Relaxed structures from a DFT study of interstitial Cu in HfSiO4 (I41/amd)

They can include metastable forms and reference structures, such as a clean host or a free molecule. Learned potentials proposed many of the starting structures, and made any amorphous part.

A periodic cell (CuHf42O168Si42, charge -4, atomic moments summing to 0.7 μB), relaxed in r2SCAN:
253
Lattice="-13.1625 0 5.9708 -6.5812 -13.1625 0 3.2906 3.2906 14.927" pbc="T T T"
O -4.525 -8.205 0.358
Si -3.29 -4.93 0.762
O -6.618 -12.75 1.163
O -6.574 -10.297 1.156
O -3.29 -6.166 1.826
O -9.839 -12.757 1.908
O -3.302 -3.772 1.901
Si -6.602 -11.518 2.229
Si -6.584 -4.921 2.242
Hf -3.289 -1.702 2.28
O -7.783 -8.2 2.663
O -5.353 -8.224 2.672
O -5.354 -1.653 2.688
O -1.209 -1.669 2.682
O -7.782 -11.508 3.339
O -7.793 -4.92 3.33
O -5.368 -4.937 3.328
O -11.995 -11.571 3.373
Hf -9.928 -11.454 3.644
Si -6.574 -8.213 3.74
Hf -9.881 -4.911 3.712
Hf -3.287 -4.947 3.745
Si -6.586 -1.634 3.735
O -9.865 -2.842 4.138
O -9.873 -9.405 4.244
O -9.834 -6.959 4.185
O -3.27 -7.014 4.15
O -3.286 -2.871 4.181
O -3.282 -0.43 4.158
O -6.574 -9.428 4.817
O -6.571 -6.996 4.818
O -6.582 -2.859 4.812
O -6.611 -0.445 4.837
O 0.003 -0.429 4.815
O -13.137 -9.407 4.863
O -13.192 -6.995 4.857
Hf -13.149 -11.51 5.16
Hf -6.606 -11.512 5.211
Hf -13.161 -4.935 5.22
Hf -6.586 -4.92 5.226
Si -9.873 -1.625 5.212
Si -3.286 -1.626 5.236
Si -9.861 -8.168 5.264
O -15.231 -11.502 5.65
O -11.085 -4.92 5.632
O -8.647 -4.896 5.646
O -4.506 -4.937 5.641
O -17.675 -11.522 5.652
O -11.098 -11.506 5.656
O -8.64 -11.506 5.652
O -2.071 -4.938 5.651
O -15.255 -8.212 6.317
O -11.079 -8.16 6.341
O -8.637 -8.18 6.33
O -4.495 -8.218 6.288
O -11.083 -1.629 6.299
O -8.66 -1.635 6.302
O -4.506 -1.636 6.314
O -2.072 -1.642 6.32
Si -16.452 -11.51 6.711
Si -9.87 -11.504 6.702
Hf -13.165 -8.225 6.729
Hf -6.547 -8.211 6.716
Si -9.872 -4.91 6.71
Si -3.291 -4.929 6.724
Hf -13.183 -1.678 6.72
Hf -6.586 -1.625 6.711
O -6.569 -10.281 7.13
O -13.17 -6.157 7.15
O -6.573 -6.127 7.126
O -13.106 -3.736 7.134
O -6.577 -3.7 7.131
O -6.581 0.423 7.141
O -0.002 0.438 7.122
O -13.163 -10.284 7.151
O -16.456 -10.298 7.8
O -9.866 -10.285 7.785
O -9.867 -6.123 7.789
O -3.289 -6.145 7.798
O -9.88 -3.7 7.796
O -3.309 -3.706 7.792
O -9.869 0.435 7.794
O -3.292 0.441 7.794
Si -13.162 -11.513 8.201
Si -6.573 -11.505 8.197
Hf -16.453 -8.229 8.21
Hf -9.855 -8.208 8.204
Si -13.157 -4.94 8.217
Si -6.578 -4.915 8.209
Hf -9.877 -1.634 8.205
Hf -3.293 -1.632 8.213
O -14.382 -8.223 8.618
O -11.94 -8.217 8.633
O -7.761 -8.182 8.589
O -5.305 -8.18 8.588
O -11.938 -1.649 8.633
O -7.802 -1.645 8.624
O -5.368 -1.647 8.626
O -1.225 -1.63 8.635
O -18.527 -11.522 9.271
O -14.384 -11.528 9.279
O -11.946 -11.516 9.283
O -14.374 -4.923 9.296
O -11.943 -4.937 9.292
O -7.799 -4.911 9.282
O -5.364 -4.914 9.286
O -1.215 1.646 9.262
O 1.235 1.645 9.261
Si -6.531 -8.189 9.647
Hf -16.463 -11.522 9.7
Hf -9.868 -11.504 9.69
Si -13.165 -8.219 9.697
Hf -9.873 -4.929 9.706
Hf -3.296 -4.927 9.708
Si -13.152 -1.649 9.715
Si -6.585 -1.647 9.701
Si -0.006 -1.642 9.716
O -16.436 -9.449 10.122
O -9.841 -9.431 10.08
O -9.852 -7 10.058
O -3.253 -6.996 10.116
O -9.867 -2.856 10.126
O -3.295 -2.849 10.116
O -9.881 -0.431 10.099
O -3.306 -0.426 10.111
O -6.549 -9.422 10.679
O -6.553 -6.976 10.733
O -13.187 -9.452 10.75
O -13.192 -6.996 10.761
O -13.149 -2.864 10.795
O -6.591 -2.864 10.779
O -6.575 -0.432 10.775
O 0.006 -0.421 10.791
Si -16.442 -8.232 11.198
Si -9.86 -8.205 11.157
Si -3.244 -8.228 11.177
Hf -13.149 -4.944 11.21
Hf -6.602 -4.928 11.208
Si -9.872 -1.633 11.201
Si -3.293 -1.636 11.201
Hf -6.596 1.636 11.181
Hf 0.01 1.649 11.186
O -15.262 -11.561 11.58
O -17.68 -11.516 11.609
O -8.667 -4.98 11.603
O -11.089 -4.95 11.573
O -4.528 -4.925 11.615
O -2.109 -4.89 11.612
O -2.096 1.612 11.557
O -4.517 1.669 11.607
O -11.111 -8.2 12.16
O -8.638 -8.177 12.2
O -4.49 -8.214 12.21
O -15.233 -8.228 12.287
O -4.517 -1.658 12.267
O -11.102 -1.596 12.257
O -8.64 -1.603 12.253
O -2.079 -1.619 12.283
Hf -6.578 -8.219 12.586
Hf -13.152 -8.27 12.68
Si -9.895 -4.93 12.693
Si -3.315 -4.916 12.697
Hf -13.153 -1.635 12.697
Hf -6.589 -1.649 12.697
Hf 0.003 -1.544 12.718
Si -9.876 1.632 12.687
Si -3.281 1.629 12.672
O -6.579 -10.323 12.855
O -13.291 -10.374 13.008
O -13.122 -6.143 13.11
O -6.591 -6.147 13.093
O -13.165 -3.712 13.104
O -6.602 -3.722 13.107
O -6.571 0.404 13.107
O 0.021 0.516 13.129
O -9.888 -3.625 13.606
O -16.423 -10.296 13.748
O -3.322 0.406 13.737
O -9.792 -10.332 13.753
O -9.979 -6.152 13.751
O -3.297 -6.142 13.761
O -3.306 -3.705 13.779
O -9.864 0.425 13.777
Hf -16.326 -8.216 14.204
Hf -9.936 -8.248 14.211
Hf -3.29 -8.231 14.152
Si -13.177 -4.924 14.194
Si -6.601 -4.943 14.198
Hf -9.873 -1.708 14.205
Hf -3.293 -1.622 14.194
Si -6.582 1.647 14.161
O -12.003 -8.663 14.327
Si 0.052 1.849 14.265
O -7.711 -8.453 14.437
O -5.312 -8.278 14.522
O -14.251 -8.105 14.628
O -11.964 -1.628 14.592
O -7.788 -1.636 14.592
O -5.364 -1.644 14.594
O -1.218 -1.618 14.615
Si -6.457 -9.251 15.216
O -14.427 -4.894 15.235
O -5.356 1.668 15.226
O -12.01 -4.889 15.312
O -7.825 -4.943 15.265
O -5.368 -4.914 15.255
O 1.291 1.322 15.301
O -1.238 1.45 15.298
O -7.782 1.671 15.26
Si -12.844 -8.093 15.669
Hf -3.317 -4.935 15.683
Si -6.577 -1.621 15.68
Hf -9.857 1.623 15.663
Hf -3.25 1.707 15.677
Cu -8.184 -7.086 15.845
O -11.136 -7.312 15.886
Hf -9.976 -5.313 15.853
O -16.394 -9.436 16.056
O -9.855 -9.419 16.111
O -9.902 -2.902 16.054
O -3.284 -2.856 16.1
O -9.856 -0.447 16.103
O -3.314 -0.421 16.09
O -6.577 -0.386 16.741
O -13.006 -9.358 16.752
O -13.346 -6.957 16.814
O -13.194 -2.838 16.773
O -6.564 -2.82 16.767
O -6.563 -6.919 16.909
Si -9.905 -7.955 17.044
Si -9.879 -1.707 17.146
Hf -6.551 1.725 17.137
Hf -6.592 -4.958 17.228
Hf -13.199 -4.913 17.195
O -11.045 1.624 17.537
O -4.502 1.649 17.578
O -8.624 1.68 17.573
O -11.156 -4.907 17.685
O -8.645 -4.8 17.665
O -8.662 -1.677 18.239
O -15.234 -8.269 18.266
O -11.067 -8.14 18.29
O -11.088 -1.654 18.252
Hf -13.127 -8.18 18.636
Si -9.851 1.633 18.642
Si -9.881 -4.918 18.694
O -13.209 -6.115 19.11
O -13.203 -3.665 19.107
O -6.574 2.885 19.063
O -9.809 0.408 19.707
O -9.911 2.836 19.736
Si -13.186 -4.89 20.168
O -11.941 -1.626 20.589

A periodic cell (CuHf16O64Si16, charge -1), relaxed in r2SCAN with forces of up to 0.22 eV/Å left:
97
Lattice="6.5812 -6.5812 5.9708 6.5812 6.5812 5.9708 -6.5812 -6.5812 5.9708" pbc="T T T"
O 1.226 -1.686 2.641
O -1.208 -1.67 2.659
Si 0.019 -1.663 3.727
Hf 3.331 1.602 3.729
O 3.305 -2.906 4.126
O 3.308 -0.479 4.145
O 0.072 -2.833 4.849
O 0.022 -0.427 4.786
Hf 0.001 -4.925 5.177
Si 3.314 -1.701 5.217
O -4.492 -4.957 5.64
O 2.085 -4.998 5.606
O 4.516 -4.981 5.615
O 2.129 1.61 5.626
O 4.564 1.574 5.621
O -2.07 -4.974 5.679
O 2.086 -1.711 6.291
O 4.52 -1.718 6.307
Si -3.292 -4.971 6.736
Si 3.296 -5.02 6.679
Hf 0.005 -1.662 6.697
Hf 6.651 -1.573 6.674
Si 3.35 1.602 6.704
Hf 6.587 4.857 6.723
O 7.294 0.515 6.821
O 0.01 -6.191 7.115
O 6.595 -6.184 7.126
O 0.022 -3.741 7.119
O 6.629 -3.738 7.088
O 6.567 2.797 7.113
O -3.291 -6.197 7.799
O 3.324 -6.221 7.768
O -3.279 -3.751 7.803
O 3.25 -3.813 7.767
O 3.24 0.352 7.777
O 3.322 2.81 7.788
Si 6.601 1.445 8.123
Hf -3.287 -8.271 8.191
Hf 3.301 -8.271 8.193
Si 0.013 -4.971 8.182
Si 6.618 -4.943 8.181
Hf 3.181 -1.81 8.197
Cu 5.147 -0.093 8.225
O -1.215 -8.276 8.578
O 1.227 -8.252 8.6
O -1.242 -1.671 8.614
O 1.171 -1.677 8.61
O 7.777 -1.705 8.599
O 5.22 -2.015 8.763
O 1.243 -4.985 9.249
O -1.204 -4.959 9.251
O 7.832 -4.958 9.272
O 5.4 -4.935 9.264
O 7.805 1.596 9.276
O 5.389 1.934 9.435
Si -0.004 -8.27 9.661
Hf 3.342 -4.955 9.676
Si -0.036 -1.662 9.701
Si 6.55 -1.667 9.675
Hf 9.853 1.605 9.66
Hf 3.321 1.676 9.755
O 3.273 -9.441 10.098
O 3.305 -7.018 10.113
O 3.188 -2.877 10.085
O 9.887 -2.901 10.111
O 9.868 -0.473 10.091
O 3.304 -0.44 10.109
O 0.005 -9.473 10.744
O -0.035 -7.044 10.72
O 0.004 -2.878 10.769
O 6.663 -2.876 10.79
O 6.553 -0.464 10.787
O -0.01 -0.447 10.771
Hf 0.008 -11.533 11.19
Si 3.318 -8.238 11.18
Hf 0.128 -4.957 11.171
Hf 6.635 -4.94 11.178
Si 3.275 -1.671 11.173
Si 9.881 -1.683 11.181
O 2.231 -4.787 11.469
O 4.594 -4.963 11.603
O 4.538 -8.256 12.246
O 4.503 -1.715 12.237
O 2.121 -8.302 12.26
O 2.073 -1.656 12.268
O 8.675 -1.673 12.268
O 11.099 -1.687 12.259
Si 3.34 -4.95 12.645
Hf 6.591 -1.672 12.651
O 6.633 -6.18 13.096
O 6.623 -3.746 13.092
O 3.34 -6.185 13.713
O 3.304 -3.755 13.75
Hf 3.276 -8.257 14.162
Si 6.611 -4.962 14.174
O 5.377 -4.969 15.234
O 7.819 -4.948 15.263

A periodic cell (CuHf16O64Si16, charge -3), relaxed in r2SCAN with forces of up to 0.21 eV/Å left:
97
Lattice="6.5812 -6.5812 5.9708 6.5812 6.5812 5.9708 -6.5812 -6.5812 5.9708" pbc="T T T"
O -1.191 -1.621 2.671
O 1.236 -1.559 2.674
Si 0.024 -1.668 3.746
Hf 3.367 1.585 3.773
O 3.829 -0.481 3.873
O 3.189 -2.697 4.222
O 0.014 -2.896 4.794
O 0.015 -0.483 4.84
Hf 0.019 -4.943 5.242
Si 3.242 -1.305 5.241
O 2.545 0.339 5.464
O -4.49 -4.891 5.618
O -2.047 -4.93 5.655
O 2.097 -4.918 5.671
O 4.544 -4.859 5.656
O 4.601 1.686 5.666
O 4.504 -1.503 6.324
O 2.088 -1.803 6.398
Si 3.202 1.5 6.583
Si -3.284 -4.873 6.71
Si 3.326 -4.907 6.729
Hf 6.573 -1.604 6.729
Hf 6.595 4.986 6.741
Hf 0.053 -1.607 6.756
O 6.644 -6.112 7.138
O 0.03 -3.713 7.137
O 6.657 0.468 7.142
O 0.024 -6.153 7.167
O 6.671 -3.667 7.159
O 6.632 2.909 7.193
O 3.318 -6.155 7.771
O -3.341 -6.096 7.767
O 3.345 -3.72 7.832
O -3.278 -3.646 7.765
O 3.335 0.444 7.872
O 3.43 2.86 7.884
Hf 3.32 -8.254 8.248
Hf -3.258 -8.211 8.234
Si 0.032 -4.915 8.225
Si 6.665 -4.898 8.222
Hf 3.304 -1.633 8.204
Si 6.627 1.667 8.243
O -1.116 -8.39 8.574
O -1.185 -1.634 8.63
O 5.392 -1.625 8.623
O 1.268 -8.125 8.651
O 1.242 -1.648 8.688
O 7.823 -1.61 8.674
O 5.402 -4.915 9.231
O -1.176 -4.854 9.29
O 1.243 -4.907 9.316
O 5.408 1.628 9.314
O 7.821 1.618 9.341
O 7.841 -4.926 9.368
Si 0.043 -8.187 9.707
Hf 3.308 -4.967 9.704
Si 0.006 -1.616 9.729
Si 6.586 -1.645 9.728
Hf 3.281 1.662 9.666
Hf 9.909 1.787 9.724
O 3.221 -7.061 10.051
O 3.365 -2.858 10.148
O 9.949 -2.809 10.076
O 3.279 -0.417 10.121
O 9.905 -0.369 10.149
O 3.309 -9.442 10.178
O 0.049 -9.364 10.829
O 0.023 -6.953 10.769
O 6.505 -2.87 10.801
O 0.005 -2.825 10.817
O -0.032 -0.399 10.799
O 6.57 -0.439 10.815
Hf 0.039 -11.471 11.127
Si 3.299 -8.193 11.215
Hf 6.47 -5.02 11.221
Si 3.262 -1.622 11.195
Si 9.912 -1.626 11.182
Hf 0.095 -4.884 11.252
O 4.447 -5.38 11.359
O 2.22 -4.795 11.672
O 8.658 -1.681 12.247
O 2.034 -1.617 12.248
O 4.529 -8.195 12.275
O 2.091 -8.127 12.305
O 4.448 -1.555 12.3
O 11.101 -1.621 12.293
Si 3.62 -4.809 12.721
Cu 8.142 -3.655 12.666
Hf 6.49 -1.684 12.715
O 5.311 -4.057 12.914
O 6.602 -6.155 13.132
O 3.46 -6.059 13.812
O 3.127 -3.66 13.865
Si 6.552 -4.691 14.023
Hf 3.323 -8.143 14.189
O 7.774 -4.908 15.271
O 5.419 -4.788 15.314

A periodic cell (CuHf16O64Si16, charge -5), relaxed in r2SCAN with forces of up to 0.29 eV/Å left:
97
Lattice="6.5812 -6.5812 5.9708 6.5812 6.5812 5.9708 -6.5812 -6.5812 5.9708" pbc="T T T"
Cu 1.616 0.291 1.53
O 1.243 -1.657 2.635
O -1.197 -1.632 2.655
Hf 3.176 1.667 3.549
Si 0.031 -1.635 3.72
O 3.185 -2.757 4.065
O 3.316 -0.359 4.132
O 0.032 -2.86 4.809
O 0.047 -0.433 4.807
Si 3.28 -1.603 5.185
Hf 0.095 -4.96 5.285
O 4.501 -4.482 5.362
O -2.049 -5.024 5.568
O -4.408 -4.714 5.554
O 2.239 -5.009 5.663
O 2.099 1.616 5.662
O 4.609 1.593 5.87
O 2.079 -1.66 6.298
O 4.501 -1.621 6.269
Si 3.649 -5.04 6.701
Hf -0.002 -1.686 6.717
Hf 6.587 -1.662 6.709
Hf 6.599 4.997 6.686
Si -3.22 -5.146 6.81
Si 3.291 1.609 6.757
O 5.329 -5.769 6.985
O 0.169 -6.189 7.096
O -0.149 -3.78 7.131
O 6.562 -3.654 7.166
O 6.67 0.4 7.175
O 6.645 2.863 7.165
O -3.225 -3.664 7.723
O 3.114 -6.194 7.829
O 3.415 -3.776 7.778
O 3.244 0.379 7.833
O 3.245 2.842 7.827
O -2.062 -5.846 7.94
Hf -3.241 -8.118 8.111
Hf 3.303 -8.227 8.207
Si -0.356 -5.044 8.232
Si 6.51 -5.022 8.183
Hf 3.295 -1.697 8.197
Si 6.608 1.641 8.222
O -1.164 -8.284 8.613
O 1.251 -8.26 8.64
O 1.201 -1.709 8.619
O -1.219 -1.631 8.61
O 5.356 -1.604 8.615
O 7.791 -1.646 8.644
O 1.047 -4.996 9.259
O 5.374 1.634 9.266
O 7.806 1.664 9.332
O 5.312 -4.989 9.376
O 7.618 -4.525 9.486
Hf 3.196 -4.965 9.635
O -1.239 -4.56 9.571
Si 0.033 -8.236 9.708
Si -0.019 -1.638 9.701
Si 6.563 -1.637 9.703
Hf 9.898 1.731 9.696
Hf 3.298 1.645 9.768
O 3.345 -2.885 10.036
O 3.374 -9.407 10.088
O 3.278 -7.008 10.129
O 9.82 -2.82 10.081
O 3.202 -0.479 10.127
O 9.924 -0.398 10.136
O 0.067 -9.429 10.792
O -0.033 -7.003 10.765
O -0.004 -2.789 10.829
O -0.043 -0.396 10.754
O 6.613 -0.402 10.752
O 6.442 -2.774 10.852
Si 3.306 -8.228 11.192
Hf -0.027 -4.872 11.21
Hf 6.567 -4.89 11.175
Si 3.243 -1.712 11.189
Si 9.85 -1.64 11.179
Hf 0.035 -11.526 11.308
O 2.075 -4.951 11.571
O 4.5 -4.928 11.643
O 2.067 -2.139 12.183
O 8.626 -1.681 12.246
O 4.497 -1.628 12.244
O 2.084 -8.218 12.26
O 4.53 -8.188 12.253
O 11.04 -1.691 12.28
Si 3.271 -4.924 12.686
Hf 6.584 -1.634 12.687
O 6.629 -6.201 13.103
O 6.623 -3.738 13.102
O 3.235 -6.164 13.742
O 3.319 -3.718 13.78
Hf 3.279 -8.258 14.17
Si 6.61 -4.973 14.17
O 5.357 -4.994 15.166
O 7.808 -4.961 15.255

A periodic cell (CuHf16O64Si16, atomic moments summing to 0.8 μB), relaxed in r2SCAN with forces of up to 0.22 eV/Å left:
97
Lattice="6.5812 -6.5812 5.9708 6.5812 6.5812 5.9708 -6.5812 -6.5812 5.9708" pbc="T T T"
O 1.112 -1.864 2.649
O -1.286 -1.663 2.636
Cu 1.624 0.021 2.895
Si -0.109 -1.716 3.739
Hf 3.365 1.683 3.727
O 3.302 -2.875 4.144
O 3.539 -0.443 4.195
O -0.08 -2.885 4.842
O -0.042 -0.443 4.768
Hf -0.006 -4.947 5.207
Si 3.332 -1.663 5.229
O -2.072 -4.867 5.567
O 2.062 -4.924 5.624
O 4.496 -4.942 5.628
O 2.057 1.612 5.601
O 4.507 1.676 5.649
O -4.511 -4.951 5.66
O 4.508 -1.702 6.346
O 2.069 -1.634 6.261
Si -3.244 -4.919 6.687
Si 3.275 -4.936 6.705
Hf -0.006 -1.648 6.711
Hf 6.574 -1.629 6.712
Si 3.263 1.637 6.696
Hf 6.545 4.906 6.689
O -0.001 -6.148 7.109
O 0 -3.717 7.134
O 6.496 -3.69 7.075
O 6.574 0.426 7.12
O 6.553 2.85 7.096
O 6.531 -6.131 7.156
O -3.01 -6.146 7.708
O 3.267 -6.156 7.778
O -3.287 -3.713 7.779
O 3.262 -3.721 7.788
O 3.276 0.421 7.778
O 3.243 2.855 7.776
Hf -3.213 -8.271 8.194
Hf 3.257 -8.227 8.182
Si 0.007 -4.94 8.196
Si 6.457 -4.852 8.183
Hf 3.28 -1.65 8.206
Si 6.569 1.646 8.191
O -1.17 -8.245 8.585
O 1.222 -8.211 8.614
O -1.226 -1.639 8.614
O 1.203 -1.633 8.606
O 5.344 -1.647 8.638
O 7.778 -1.648 8.612
O 1.217 -4.951 9.276
O -1.175 -4.915 9.306
O 5.284 -4.913 9.285
O 7.68 -4.711 9.275
O 5.345 1.647 9.251
O 7.778 1.649 9.278
Si 0.012 -8.221 9.693
Hf 3.25 -4.935 9.705
Si -0.009 -1.634 9.691
Si 6.568 -1.645 9.698
Hf 3.283 1.648 9.682
Hf 9.855 1.643 9.69
O 3.262 -9.441 10.099
O 3.269 -7.008 10.112
O 3.242 -2.856 10.113
O 9.847 -2.834 10.096
O 3.283 -0.423 10.116
O 9.851 -0.411 10.108
O 0.003 -9.444 10.756
O 0 -7.013 10.781
O 0.003 -2.852 10.771
O 6.553 -2.848 10.794
O -0.011 -0.427 10.782
O 6.57 -0.423 10.768
Hf -0.008 -11.515 11.18
Si 3.277 -8.229 11.185
Hf -0.011 -4.935 11.188
Hf 6.547 -4.909 11.2
Si 3.264 -1.641 11.195
Si 9.851 -1.63 11.178
O 2.054 -4.944 11.604
O 4.489 -4.938 11.613
O 4.508 -1.691 12.243
O 11.072 -1.645 12.249
O 2.063 -8.24 12.266
O 4.495 -8.223 12.265
O 2.056 -1.616 12.288
O 8.636 -1.64 12.257
Si 3.269 -4.955 12.683
Hf 6.574 -1.643 12.67
O 6.57 -6.154 13.082
O 6.586 -3.728 13.091
O 3.268 -6.173 13.753
O 3.264 -3.754 13.768
Hf 3.275 -8.229 14.177
Si 6.573 -4.946 14.171
O 5.356 -4.941 15.247
O 7.784 -4.945 15.258

A periodic cell (CuHf16O64Si16, charge +3), relaxed in HSE06 with forces of up to 0.14 eV/Å left:
97
Lattice="6.5812 -6.5812 5.9708 6.5812 6.5812 5.9708 -6.5812 -6.5812 5.9708" pbc="T T T"
Cu 1.659 0.261 1.516
O -1.202 -1.692 2.655
O 1.235 -1.56 2.653
Si 0.003 -1.621 3.746
Hf 3.383 1.695 3.794
O 3.309 -0.428 4.12
O 3.323 -2.861 4.179
O 0.045 -2.84 4.806
O -0.009 -0.391 4.803
Hf 0.043 -4.926 5.216
Si 3.295 -1.617 5.24
O -2.045 -4.851 5.572
O 2.066 1.649 5.578
O 4.5 1.671 5.648
O 4.507 -4.965 5.667
O 2.092 -4.929 5.662
O -4.542 -4.978 5.851
O 2.079 -1.622 6.308
O 4.504 -1.607 6.313
Si -3.156 -4.783 6.684
Hf 0.004 -1.648 6.736
Hf 6.577 -1.617 6.729
Si 3.257 1.66 6.699
Hf 6.448 4.792 6.685
Si 3.292 -4.923 6.751
O -0.019 -6.139 7.128
O 0.003 -3.718 7.138
O 6.451 -3.708 7.098
O 6.589 0.427 7.133
O 6.621 2.83 7.136
O 6.485 -6.172 7.214
O -3.176 -6.146 7.721
O 3.323 -6.13 7.83
O -3.157 -3.699 7.843
O 3.304 -3.711 7.828
O 3.262 0.455 7.781
O 3.261 2.869 7.779
Hf 3.272 -8.205 8.237
Si 0.015 -4.931 8.206
Si 6.431 -4.813 8.227
Hf 3.283 -1.631 8.218
Si 6.6 1.618 8.218
Hf -3.17 -8.367 8.29
O -1.176 -8.229 8.644
O 1.225 -8.2 8.629
O 5.355 -1.658 8.65
O 7.784 -1.673 8.626
O -1.216 -1.625 8.645
O 1.209 -1.621 8.646
O 7.89 -5.078 8.941
O -1.2 -4.963 9.291
O 1.209 -4.933 9.299
O 5.379 1.649 9.264
O 7.8 1.631 9.304
O 5.372 -4.861 9.387
Hf 3.328 1.664 9.629
Si 0.04 -8.214 9.718
Hf 3.251 -4.915 9.741
Si 6.578 -1.66 9.714
Si -0.005 -1.621 9.717
Hf 9.857 1.618 9.741
O 3.257 -9.448 10.138
O 3.301 -7.007 10.133
O 9.842 -2.854 10.14
O 3.313 -0.377 10.138
O 9.856 -0.431 10.133
O 3.21 -2.822 10.183
O 0.024 -9.43 10.781
O 0.013 -7.009 10.791
O -0.014 -2.86 10.787
O 6.628 -2.897 10.773
O -0.023 -0.428 10.826
O 6.566 -0.448 10.794
Hf -0.058 -11.468 11.141
Si 3.293 -8.221 11.208
Hf 0.015 -4.965 11.195
Si 3.288 -1.581 11.213
Si 9.829 -1.637 11.205
Hf 6.52 -4.939 11.321
O 2.064 -4.945 11.625
O 4.48 -4.927 11.661
O 2.086 -8.242 12.294
O 4.512 -8.222 12.277
O 4.48 -1.689 12.307
O 11.044 -1.652 12.281
O 8.642 -1.619 12.293
O 2.045 -1.421 12.325
Si 3.26 -4.958 12.712
Hf 6.597 -1.629 12.688
O 6.587 -6.134 13.14
O 6.59 -3.717 13.138
O 3.28 -6.147 13.797
O 3.238 -3.741 13.786
Hf 3.293 -8.194 14.193
Si 6.594 -4.926 14.218
O 5.362 -4.91 15.275
O 7.793 -4.93 15.315

A periodic cell (CuHf16O64Si16, charge +2, net moment 1 μB), relaxed in HSE06 with forces of up to 0.12 eV/Å left:
97
Lattice="6.5812 -6.5812 5.9708 6.5812 6.5812 5.9708 -6.5812 -6.5812 5.9708" pbc="T T T"
Cu 1.647 0.217 1.56
O -1.205 -1.689 2.655
O 1.233 -1.588 2.656
Si 0.001 -1.631 3.742
Hf 3.353 1.685 3.779
O 3.302 -0.431 4.123
O 3.321 -2.858 4.172
O 0.034 -2.844 4.811
O -0.012 -0.402 4.798
Hf 0.034 -4.926 5.217
Si 3.294 -1.621 5.238
O 4.498 -4.937 5.648
O -2.039 -4.849 5.583
O 2.074 1.648 5.602
O 2.087 -4.931 5.658
O 4.5 1.664 5.651
O -4.51 -4.972 5.787
O 2.077 -1.626 6.306
O 4.505 -1.612 6.311
Si 3.292 -4.923 6.741
Si -3.164 -4.824 6.7
Hf 0.001 -1.641 6.731
Hf 6.58 -1.618 6.727
Si 3.268 1.656 6.713
Hf 6.462 4.819 6.686
O -0.02 -6.14 7.135
O 0.002 -3.714 7.142
O 6.487 -3.697 7.11
O 6.588 0.432 7.134
O 6.602 2.838 7.133
O 6.416 -6.139 7.191
O -3.116 -6.129 7.756
O 3.316 -6.134 7.819
O -3.201 -3.695 7.831
O 3.297 -3.71 7.817
O 3.269 0.449 7.795
O 3.266 2.868 7.791
Hf 3.278 -8.212 8.236
Si 0.005 -4.929 8.211
Si 6.441 -4.828 8.232
Hf 3.286 -1.631 8.221
Si 6.591 1.627 8.219
Hf -3.169 -8.347 8.272
O -1.173 -8.242 8.643
O 1.23 -8.203 8.631
O 5.359 -1.65 8.646
O 7.787 -1.653 8.628
O -1.216 -1.624 8.643
O 1.211 -1.623 8.643
O 7.828 -5.021 9.084
O -1.2 -4.934 9.307
O 1.209 -4.935 9.297
O 5.371 1.649 9.27
O 7.8 1.644 9.297
O 5.343 -4.845 9.374
Si 0.041 -8.22 9.719
Hf 3.255 -4.918 9.738
Si -0.003 -1.623 9.714
Si 6.579 -1.649 9.713
Hf 9.865 1.626 9.731
Hf 3.311 1.661 9.667
O 3.265 -9.439 10.134
O 3.3 -7.004 10.131
O 9.844 -2.853 10.134
O 3.312 -0.395 10.144
O 9.86 -0.428 10.134
O 3.228 -2.834 10.161
O 0.026 -9.433 10.785
O 0.01 -7.008 10.787
O -0.015 -2.856 10.786
O 6.621 -2.875 10.779
O -0.016 -0.43 10.822
O 6.57 -0.437 10.793
Hf -0.044 -11.481 11.162
Si 3.293 -8.218 11.208
Hf 0.007 -4.956 11.196
Si 3.284 -1.608 11.215
Si 9.832 -1.639 11.202
Hf 6.549 -4.934 11.269
O 2.068 -4.937 11.629
O 4.496 -4.931 11.653
O 2.082 -8.229 12.289
O 4.511 -8.22 12.278
O 4.492 -1.694 12.297
O 11.047 -1.66 12.277
O 8.643 -1.621 12.29
O 2.056 -1.498 12.317
Si 3.276 -4.954 12.706
Hf 6.594 -1.635 12.688
O 6.59 -6.137 13.123
O 6.596 -3.717 13.126
O 3.282 -6.149 13.791
O 3.264 -3.739 13.786
Hf 3.291 -8.2 14.189
Si 6.593 -4.928 14.204
O 5.366 -4.919 15.269
O 7.792 -4.934 15.303
